First-principles data

monoclinic CsCdAlP2 (C2/m, monoclinic) by DFT (r2SCAN) -> lattice parameter along the a axis 13.73 Å, b lattice parameter 4.146 Å, cell length c 10.11 Å, crystal density 3.905 g cm⁻³, mean NN distance 2.691 Å, β (conventional cell) 98.67 deg
monoclinic AuCl3 (P21/c, monoclinic) by rev-vdW-DF2 -> cell volume per atom 25.9 Å³/atom; vs experiment: volume 26.81 Å³/atom (diffraction)
hexagonal Zr5CdPb3 (P63/mcm, hexagonal) by DFT (r2SCAN) -> density of electronic states g(E) within roughly 0.4 eV on either side of the Fermi level 0.726 states/eV per atom
tetragonal CoNi6Ga (P4/mmm, tetragonal) by hybrid DFT (HSE06) -> net spin moment 0.73 μB/atom